Computed values

Formula & Symmetry & System & Method & Energy of formation [eV per atom] & measured \\
\hline
CdSbAsO6 & P312 & - & r2SCAN+rVV10 & -1.5 & - \\
Cr3GeC & Cmcm & - & PBE & -0.1 & - \\
titanous chloride (TiCl$_3$) & C2/m, No. 12 & spin-restricted & PBE & -1.6 & TiCl3 (phase not stated): formation enthalpy -165 kcal/mol (298 K) \\
CaAs$_2$O$_6$ & P$\bar{3}$1m, No. 162 & - & r2SCAN+rVV10 & -2.0 & - \\
CsH2AsO4 & P21 & - & r2SCAN & -1.5 & - \\
HoOs2Si2 & I4/mmm, No. 139 & - & PBE & -0.7 & - \\
Fe$_4$MnTiSi$_2$ & P4/mmm, No. 123 & - & PBE & -0.5 & - \\
Co$_4$CaO$_5$ & Cmc2$_1$, No. 36 & - & r2SCAN+U & -1.6 & - \\
NiCa$_8$ & P$\bar{3}$m1, No. 164 & - & PBE & 0.0 & - \\
Ag$_3$YO & P4/nmm, No. 129 & - & r2SCAN & -1.3 & - \\
Al(SO4)(OH) & C2/c, No. 15 & - & r2SCAN & -2.0 & - \\
AlLiNa$_2$F$_6$ & P2$_1$/c, No. 14 & - & PBE0 & -3.3 & - \\
In$_2$Pt$_4$K$_3$ & Imma, No. 74 & - & r2SCAN & -0.3 & - \\
NaLi3Co2Ga6 & P6/mmm & no spin & r2SCAN & -0.2 & - \\
beta-sodium disulphide & - & - & r2SCAN+rVV10 & -1.0 & formation enthalpy -398 kJ/mol (powder, 298.15 K, experimental value quoted from the National Bureau of Standards tables) \\
Pb$_2$Sc & Cmcm, No. 63 & - & r2SCAN & -0.3 & - \\
HfPtTe & P4/nmm, No. 129 & - & r2SCAN & -0.9 & - \\
Al$_2$Ru$_4$FeTi & I4$_1$/amd, No. 141 & - & r2SCAN & -0.6 & - \\
Fe$_4$PrP$_{12}$ & Im$\bar{3}$, No. 204 & - & PBE & -0.6 & - \\
Fe$_3$Ta & P4/mmm, No. 123 & - & r2SCAN & 0.1 & - \\
Nb$_2$Lu$_4$K$_2$Rb$_2$O$_{13}$ & C2/c, No. 15 & - & r2SCAN & -3.0 & - \\
Mo$_2$CuCsO$_8$ & P$\bar{3}$m1, No. 164 & - & r2SCAN & -1.8 & - \\
PbO2 & P42/nmc & - & optB86b-vdW & -0.9 & PbO2 (tetragonal, P42/mnm): formation enthalpy -277 kJ/mol, or -0.957 eV/atom \\
CrLi$_4$CsTe$_4$ & Imma, No. 74 & - & r2SCAN & -1.0 & - \\